First-principles data

Within GGA-PBEsol, Sc3AlN4 (I4/mmm) (-0.5% biaxial strain in the (001) plane) is found to have a lattice constant a of 4.382 Å, a lattice constant c of 8.721 Å, a density of 4.321 g/cm³, a mean distance to the nearest neighbour of 2.151 Å, a shortest distance from N to its first shell of neighbours of 2.099 Å and a longest distance from N to its first shell of neighbours of 2.261 Å.
As measured, BaAlGeH (P3m1) at ambient pressure has a = 4.344 Å (295 K, powder X-ray diffraction). Within GGA-PBEsol, BaAlGeH (P3m1, #156) (at 8 GPa) is found to have a lattice constant a of 4.232 Å, a lattice constant c of 4.683 Å, a density of 5.441 g/cm³, a mean distance to the nearest neighbour of 2.104 Å, a shortest distance from Al to its first shell of neighbours of 1.733 Å and a longest distance from Al to its first shell of neighbours of 1.733 Å.
In experiments on NaNO2 (Imm2), a = 3.642, b = 5.375, c = 5.653 Å (diffraction, on the paper's own axes). Within r²SCAN, ferroelectric sodium nitrite (+0.5% biaxial strain in the (010) plane) (remark: doubtful) is found to have a lattice constant a of 3.474 Å, a shortest distance from Na to its first shell of neighbours of 2.428 Å and a longest distance from Na to its first shell of neighbours of 2.570 Å.
Measurements on CaTe (Fm-3m) find a = 6.356 Å (NaCl type, 298 K) and a density of 4.33 g/cm³ (B1). NaCl-type calcium telluride was studied in GGA-PBEsol, where its lattice constant a equals 6.300 Å, its density equals 4.455 g/cm³, its mean distance to the nearest neighbour equals 3.150 Å and its mean distance from Ca to its 6 nearest neighbours equals 3.150 Å.